At the PBE level, TiHf2TaSi4 (Pmmm) shows a mean density of states in a window of roughly ±0.2 eV centred on E_F of 0.548 states/eV per atom.
At the PBE level, ordered Sn0.5Si1.5GeC (P3m1) shows a mean density of states in a window of roughly ±0.2 eV centred on E_F of 0.108 states/eV per atom.
At the PBE level, Na2CoRuO4 (sodium cobalt ruthenium oxide) (C2/m) shows a mean density of states in a window of roughly ±0.2 eV centred on E_F of 0.574 states/eV per atom, an electron spin polarization in an energy window around E_F of -73.05 % and a largest atomic spin magnetic moment of 2.576 μ_B.
At the LDA level, Nb1 S1 Se1 (P63mc) (pressure: 1 GPa) shows a mean density of states in a window of roughly ±0.2 eV centred on E_F of 0.968 states/eV per atom.
According to PBE, ordered Cd0.5Hg0.5S0.5Te0.5 (P4/mmm) has a mean density of states in a window of roughly ±0.2 eV centred on E_F of 0.301 states/eV per atom and an average Fermi velocity of 6.832 10⁵ m/s.
At the LDA level, LiAg7 (Fm-3m) (-0.8% uniaxial strain along [110]) shows a mean density of states in a window of roughly ±0.2 eV centred on E_F of 0.274 states/eV per atom, an E_strain of 0.454 meV atom⁻¹ and an applied uniaxial stress (σ > 0 for tension) of -1.000 GPa.
At the rev-vdW-DF2 level, Si1 Te6 Ti2 (C2/m) ((001)-plane biaxial strain: +2%, cell clamped out of plane) shows a mean density of states in a window of roughly ±0.2 eV centred on E_F of 0.425 states/eV per atom and a mean in-plane normal stress in the tension-positive convention of 1.992 GPa.
According to LAK, NbMoS4 (niobium molybdenum sulfide) (R3m) has a mean density of states in a window of roughly ±0.2 eV centred on E_F of 0.410 states/eV per atom.
According to PBEsol, Co2Ag3Ru intermetallic (P2/m) has a mean density of states in a window of roughly ±0.2 eV centred on E_F of 1.078 states/eV per atom, an electron spin polarization in an energy window around E_F of -55.51 % and a largest atomic spin magnetic moment of 1.634 μ_B.
According to PBE, TaVS5 (tantalum vanadium sulfide) (Pm) has a mean density of states in a window of roughly ±0.2 eV centred on E_F of 0.627 states/eV per atom, an electron spin polarization in an energy window around E_F of 31.82 % and a largest atomic spin magnetic moment of 0.390 μ_B.
At the r2SCAN level, lanthanum orthoferrite (Pm-3m) (using the LaAlO3 cell parameters) shows a mean density of states in a window of roughly ±0.2 eV centred on E_F of 0.341 states/eV per atom, an electron spin polarization in an energy window around E_F of -45.50 % and a largest atomic spin magnetic moment of 3.162 μ_B. In the lab, unstrained LaFeO3 (orthorhombic perovskite, Pnma) shows an ordered moment of 4.6 μB (for Fe).
According to LDA, TiWCo6 (P4/mmm) (+2.25% biaxial strain in the (001) plane) has a mean density of states in a window of roughly ±0.2 eV centred on E_F of 1.097 states/eV per atom.
According to PBE, NiAs-type nickel(II) telluride (P63/mmc) has a mean density of states in a window of roughly ±0.2 eV centred on E_F of 0.590 states/eV per atom and an average Fermi velocity of 5.000 10⁵ m/s.
According to PBE, HfZrC2 (P4/mmm) has a mean density of states in a window of roughly ±0.2 eV centred on E_F of 0.132 states/eV per atom, an orientationally averaged unscreened plasma frequency of 3.179 eV, an intraband plasma frequency ω_p (E ∥ ab) of 3.146 eV, a free-carrier plasma energy in the c direction of 3.243 eV, a directionally averaged resistivity–mean free path product of 30.76 10⁻¹⁶ Ω m² and a (ρλ)_ab of 31.93 10⁻¹⁶ Ω m².
At the PBE level, cupric sulfide (Fm-3m) shows a mean density of states in a window of roughly ±0.2 eV centred on E_F of 0.506 states/eV per atom and an average Fermi velocity of 7.783 10⁵ m/s.
At the PBEsol level, Ag2In2Bi intermetallic (Cm) (remark: doubtful: the k-mesh, or the interpolation on it, may be too coarse) shows a mean density of states in a window of roughly ±0.2 eV centred on E_F of 0.383 states/eV per atom.
According to rev-vdW-DF2, HfZrNbSe6 (hafnium zirconium niobium selenide) (P3m1) has a mean density of states in a window of roughly ±0.2 eV centred on E_F of 0.337 states/eV per atom.
At the PBE level, Li2In (Cmcm) shows a mean density of states in a window of roughly ±0.2 eV centred on E_F of 0.286 states/eV per atom, a Hill shear modulus of 18.24 GPa, a modulus of elasticity (Hill average) of 45.17 GPa, a VRH Poisson's ratio of 0.238, a longitudinal acoustic velocity (polycrystalline average) of 3.741 km/s and a v_t (polycrystal) of 2.193 km/s.
At the PBE+D4 level, FeB-type lanthanum monosilicide (pressure: 3 GPa) shows a mean density of states in a window of roughly ±0.2 eV centred on E_F of 0.811 states/eV per atom.
According to LAK, L21 MnCo2Ge has a mean density of states in a window of roughly ±0.2 eV centred on E_F of 0.336 states/eV per atom, an average Fermi velocity of 5.475 10⁵ m/s, an electron spin polarization in an energy window around E_F of 49.15 % and a largest atomic spin magnetic moment of 3.282 μ_B. In the lab, it shows an ordered moment of 3.25 μB (for Mn, XMCD).
According to PBEsol, ReNiGe (rhenium nickel germanide) (F-43m) has a mean density of states in a window of roughly ±0.2 eV centred on E_F of 1.587 states/eV per atom, an average Fermi velocity of 1.498 10⁵ m/s, an electron spin polarization in an energy window around E_F of -37.10 % and a largest atomic spin magnetic moment of 0.699 μ_B.
At the rev-vdW-DF2 level, HfPtTe4 (hafnium platinum telluride) (P2/m) shows a mean density of states in a window of roughly ±0.2 eV centred on E_F of 0.351 states/eV per atom.
According to PBE, iron tetraboride (Pnnm) (pressure: 7.5 GPa) has a mean density of states in a window of roughly ±0.2 eV centred on E_F of 0.328 states/eV per atom.
According to LDA, a nanosheet of HfZrTaSe6 (hafnium zirconium tantalum selenide) (isotropic in-plane strain of +1.5%) has a mean density of states in a window of roughly ±0.2 eV centred on E_F of 0.343 states/eV per atom.